Calculated properties

Task: estimate the PBEsol result for B2 ScAl.
Answer: electron-phonon coupling constant λ 0.171 and electrons' mean free path at 300 K 12.86 nm

Experimentally, unstrained GaP (F-43m) has a hole mass of 0.5 m_e (mean value).
Q: What does PBEsol give for 3C-GaP (+1.6% biaxial strain in the (001) plane, other dimensions held)?
A: The hole mass (harmonic mean over directions) is 0.191 m_e, the energy relative to the unstrained cell is 5.636 meV/atom and the mean in-plane stress, positive in tension is 2.907 GPa.

In the lab, unstrained H2CdO2 (Cm) shows a volume of 9.85 Å³/atom (diffraction).
Task: estimate the PBE+D3(BJ) result for H2CdO2 (P-3m1) (+2% biaxial strain in the (0001) plane).
Answer: volume 10.2 Å³/atom

As measured, unstrained AlP (zincblende, F-43m) has a band gap of 2.45 eV (298 K, indirect).
Task: estimate the HSE06@PBE result for zincblende AlP (-1.5% biaxial strain in the (001) plane).
Answer: calculated band gap 2.18 eV

Task: estimate the r²SCAN+rVV10 result for TiMoN2 (Imm2) (-1.6% biaxial strain in the (001) plane).
Answer: volume 9.5 Å³/atom

Q: What does TPSS give for CuAu-ordered Ga0.5Al0.5N (P-4m2)?
A: The hole mass (harmonic mean over directions) is 0.492 m_e.

Experiment gives unstrained ZnS (P63mc) a volume of 19.81 Å³/atom (diffraction).
Q: What does PBEsol give for wurtzite ZnS (+3% biaxial strain in the (0001) plane)?
A: The volume is 20.0 Å³/atom.

Q: What does PBE give for TiTaCu2 (Pmmm) (on the lattice of TiTaAl2)?
A: The density of states within about 0.2 eV of the Fermi level is 1.153 states/eV per atom and the mean Fermi velocity is 3.530 10⁵ m/s.